compound	space group	case	experiment	method	remark	volume [Å^3/atom]
FeCoNi3	R3m	at 16 GPa	-	PET-OMat-S (machine-learned potential)	-	9.9
AgSbTe2	R-3m	-	AgSbTe2 (P4/mmm): volume = 27.91 Å³/atom (293 K, diffraction)	SevenNet-l3i5 (machine-learned potential)	-	28.7
Sr3MnBi2O9	P-3m1	-	-	DFT (PBEsol)	-	14.0
MnPtS2	R-3m	-	-	DFT (PBEsol)	-	14.9
MgYNi4	F-43m	+2% strain applied along the [110] axis	-	r2SCAN meta-GGA	-	14.0
AuCl3	P21/c	-	volume = 26.81 Å³/atom (diffraction)	PET-MAD-S 1.6+D3(BJ) (machine-learned potential)	-	25.6
TiP	Fm-3m	-	-	BLYP	-	16.4
NiAgF4	Cmmm	-	-	r2SCAN meta-GGA	doubtful: the cells may be in different spin or electronic states, so their differences needn't come from the stated change	12.7
LiBa2CuAs2	P-6m2	-	-	PBEsol0	-	25.2
Ni2SiSe4	Fd-3m	-	-	WC	-	18.5
Zr2NiPt	Pmc21	-	-	r2SCAN meta-GGA	-	18.0
CdSnBi2	Fm-3m	under 3 GPa pressure	-	MS-PBEl	-	26.7